Compound & Symmetry & Case & Method & Remark & Result & expt. \\
\hline
CsBiO2 & C2/c & Sb substituting for Bi, 1 in 8 & r2SCAN+rVV10 & - & energy of substitution -0.67 eV & - \\
Ag6TaNbS8 & P-4m2 & neutral Ag vacancy (site 3 of 3), 32-atom cell, from the pure elements & DFT-r2SCAN & - & E_form 1.11 eV & - \\
rhombohedral Cu2AgNi & R-3m, #166 & - & PET-OMat-S (machine-learned potential) & - & volume 13.1 Å^3/atom & - \\
(001)-oriented tetragonal Sn6Rh4La surface & I-42m, #121 & 4.8 Å film & PET-OMat-S (machine-learned potential) & - & surface energy σ 0.95 J m⁻² & - \\
InGa4Al3Sb8 & Cm & As substituting for Sb (site 2 of 8), 1 in 24 & DFT-r2SCAN & - & lattice parameter a 7.571 Å; unit-cell parameter b 4.372 Å; c 28.68 Å; doped-site bond distance d_avg, averaged over the 4 nearest neighbours 2.582 Å; ΔV/V (per-atom volumes) -0.932 % & - \\
monoclinic CdPb4SeSTe3 & Cm, #8 & - & DFT-r2SCAN & - & CBM effective mass 0.18 mₑ & - \\
Y2C electride & - & neutral yttrium vacancy, 36-atom cell, C-rich & DFT-PBEsol & - & E_form 3.03 eV & - \\
(110)-oriented monoclinic NbScO4 surface & C2/c, #15 & 9.0 Å film & DFT-HSE06 & - & calculated Eg (direct) 4.764 eV & bulk NbScO4 (monoclinic wolframite-type, P2/c): band gap = 4.8 eV (powder, UV-vis diffuse reflectance) \\
orthorhombic CoAuNa2O4 & Amm2, #38 & nitrogen dopant on an oxygen site (5-fold site), 1 in 16 & LDA+U & not the ground state & total spin moment ms of the cell 9 μB; maximum spin magnetic moment on a single atom 2.037 μB & - \\
monoclinic Ag6Na4RbCsP4 & P2/m, #10 & - & DFT-r2SCAN & - & average distance from Rb to its 18 nearest neighbors 3.682 Å; average distance from Cs to its 18 nearest neighbors 3.702 Å & - \\
tetragonal CuBa2O2F2 & I4/mmm, #139 & neutral barium vacancy, 35-atom cell & DFT-r2SCAN & - & mean outward displacement of first-shell atoms from the defect site 0.232 Å; maximum host-atom displacement 0.306 Å & - \\
tetragonal Au3BaSi & I4mm, #107 & neutral barium self-interstitial, 25-atom cell, from the pure elements & DFT-r2SCAN & - & E_form 2.28 eV & - \\
tetragonal EuHBr & P4/nmm, #129 & - & HISS & - & calculated bandgap 2.84 eV & - \\
Cs3Rb3Bi2 & P3m1 & - & N12 & - & average DOS within approximately ±0.2 eV of the Fermi level 0.641 states/eV per atom & - \\
hexagonal Zn6La2Ge3 & P-62m, #189 & indium dopant on a zinc site (7-fold site), 1 in 18 & BEEF-vdW & - & average DOS within approximately ±0.4 eV of the Fermi level 0.264 states/eV per atom & - \\
cubic Al2NiRh & Fm-3m, #225 & - & DFT-r2SCAN & - & volume 12.6 Å^3/atom & - \\
(100)-oriented tetragonal GaNiPdMn surface & I-4m2, #119 & 5.7 Å film & r2SCAN+rVV10 & - & surface energy σ 1.94 J m⁻² & - \\
GaTi2C MAX phase & - & - & r2SCAN+SOC & doubtful: it includes the strain energy of another functional's geometry & ΔHf -0.89 eV per atom & - \\
tetragonal Bi3Y4PS4 & I-42m, #121 & - & DFT (LDA) & doubtful: it includes the strain energy of another functional's geometry & ΔHf -1.43 eV per atom & - \\
MgLa2VO6 & R-3 & (11-20) surface, 5.5 Å film & HISS & doubtful: the result may have an error that comes from the set-up or the analysis & maximum spin magnetic moment on a single atom 0.787 μB & - \\
LiTiFePt & F-43m & - & DFT-PBEsol & - & average DOS within approximately ±0.4 eV of the Fermi level 1.003 states/eV per atom & - \\
Hf3Se4Te2 & C2/m & sheet, 2 layers & r2SCAN+D3(BJ) & - & ionization potential (IP) 5.19 eV & - \\
tetragonal Cu2LaO4 & I41/a, #88 & - & DFT-HSE06 & - & calculated bandgap 0.00 eV & - \\
RhIr2Mg6 & - & (0001)-cut slab, about 8 Å thick (on the ordered crystal's own axes), with In for the outermost Mg & DFT-HSE06 & - & calculated bandgap 0.00 eV & - \\
(10-10)-oriented trigonal Sn4CuAuNi2 surface & P-3m1, #164 & 3.5 Å film & DFT-PBEsol & - & calculated bandgap 0.00 eV & - \\
(001)-oriented orthorhombic In6Au2Pd surface & Immm, #71 & 20.6 Å film & DFT-r2SCAN & - & vacuum work function 4.38 eV & - \\
monoclinic Al3Ta2Hf4C3 & C2/c, #15 & neutral aluminum vacancy (site 1 of 2), 24-atom cell, from the pure elements & PET-OMat-S (machine-learned potential) & - & E_form 2.63 eV & - \\
tetragonal ScSrP & P4/nmm, #129 & boron dopant on a phosphorus site, 1 in 8 & r2SCAN+rVV10 & - & energy of substitution 3.20 eV & - \\
hexagonal AlNbZrC & P-6m2, #187 & neutral hydrogen in an interstitial position, 32-atom cell, from the pure elements & DFT-r2SCAN & - & E_form -0.30 eV & - \\
rhombohedral RuNi2CaO6 & R3, #146 & aluminum dopant on a ruthenium site, 1 in 4 & DFT-PBEsol & doubtful & average DOS within approximately ±0.4 eV of the Fermi level 0.514 states/eV per atom; spin polarisation in the vicinity of the Fermi level 1.82 %; total spin moment ms of the cell 2.628 μB; maximum spin magnetic moment on a single atom 1.106 μB & - \\
orthorhombic SnIn2PdPt2Y3 & Amm2, #38 & - & PET-OMat-S (machine-learned potential) & without LO-TO splitting & ω_max(Γ) 180 cm⁻¹ & - \\
Zr2NiAl8 & P4/mmm & Co substituting for Ni, 1 in 4 & DFT-HSE06 & - & average DOS within approximately ±0.4 eV of the Fermi level 0.301 states/eV per atom & - \\